Simulation summary

When monoclinic Ni2Pt2W (C2/m, No. 12) is calculated with WC, the calculated VBM–CBM gap is 0.0 eV.

When tetragonal C2SiTi (P-4m2, No. 115) (-1% uniaxial strain along [110]) is calculated with r²SCAN, the strain energy per atom is 0.391 meV/atom and the σ (uniaxial, tension positive) is -1.018 GPa.

We ran optB88-vdW on HfZn3 (Pm-3m) and found that its elastic stiffness coefficient c44 is 68.99 GPa, its Poisson's ratio (Voigt–Reuss–Hill average) is 0.317, its polycrystalline longitudinal sound velocity is 4.106 km/s, its transverse acoustic velocity vT in polycrystalline form is 2.128 km/s and its θD from elastic constants is 279.2 K.

We ran PET-MAD-S 1.6 (machine-learned potential) on cubic Ag2CaIn (Fm-3m, No. 225) and found that its minimum optical phonon frequency ω_min at the Γ point (imaginary modes negative) is 73.82 cm^-1.

We ran MACE-MPA-0 (machine-learned potential) on hexagonal As2W (P63/mmc, No. 194) (remark: doubtful: it relaxed to a cell whose proportions differ from the given one's by over 8%) and found that its minimum optical phonon frequency ω_min at the Γ point (imaginary modes negative) is 23.13 cm^-1.

When unstrained SeTi (P63/mmc) is measured, the volume is 17.06 Å³/atom (diffraction). When hexagonal SeTi (P63/mmc, No. 194) (+1% uniaxial strain along [0001]) is calculated with HSE, the cell volume per atom is 17 Å3/atom.

When rhombohedral Sc2SiTe (R-3m, No. 166) is calculated with TPSS (remark: doubtful: it includes the strain energy of another functional's geometry), the formation enthalpy is -1.0 eV per atom.

We ran GGA-PBEsol on cubic CuIr (Pm-3m, No. 221) and found that its B0 is 272 GPa.